DFT results

With HSE06, we obtain for tetragonal intermetallic Sc3ZnAl2 (P4/mmm) an atomic volume of 19.1 Å3/atom.
In the lab, HBr (Cmc21) at ambient pressure shows a volume of 23.36 Å³/atom (diffraction). With HSE06+D3, we obtain for HBr phase III (Cmc21) (at 0.5 GPa) an atomic volume of 22.6 Å3/atom.
Experimentally, Li (Im-3m) has a volume of 21.61 Å³/atom (293 K, diffraction). With PET-OMAD-S (machine-learned potential), we obtain for Li (Im-3m) an atomic volume of 20.2 Å3/atom.
Calculations on monoclinic silver platinum germanide AgPt7Ge2 (Cm) with r²SCAN+rVV10 yield an atomic volume of 16.1 Å3/atom.